At the DFT-r2SCAN level, HfZrO4 in I41/a (+3% biaxial strain in the (001) plane) shows a cell volume per atom of 11.7 Å^3/atom. At the DFT-PBE level, HfTaNbN3 in Imm2 (+3.6% uniaxial strain along [001]) shows a cell volume per atom of 11.3 Å^3/atom. In the lab, Co2Si (Pnma) shows a volume of 10.89 Å³/atom (diffraction). According to PET-OMat-S (machine-learned potential), dicobalt silicide in Fm-3m, No. 225 has a cell volume per atom of 12.2 Å^3/atom. At the DFT-PBE level, TiHf$_{2}$SiO$_{8}$ in Cmm2, No. 35 (+1% biaxial strain in the (100) plane) shows a cell volume per atom of 11.2 Å^3/atom. Measurements on Ag4SrSb2 (R-3m) find a volume of 23.19 Å³/atom (295 K, diffraction). According to SevenNet-l3i5 (machine-learned potential), Ag$_{4}$SrSb$_{2}$ in R-3m, No. 166 has a cell volume per atom of 24.1 Å^3/atom. According to DFT-PBEsol, TaNbW5Mo in R3m (-0.8% biaxial strain in the (0001) plane) has a cell volume per atom of 15.9 Å^3/atom. At the DFT-r2SCAN level, AlIn$_{5}$As$_{6}$ in P-4m2, No. 115 (at 6 GPa) shows a cell volume per atom of 25.3 Å^3/atom. According to PET-OMAD-S (machine-learned potential), SrSnTi2Se6 in P4/mmm (at 4.5 GPa) has a cell volume per atom of 22.6 Å^3/atom.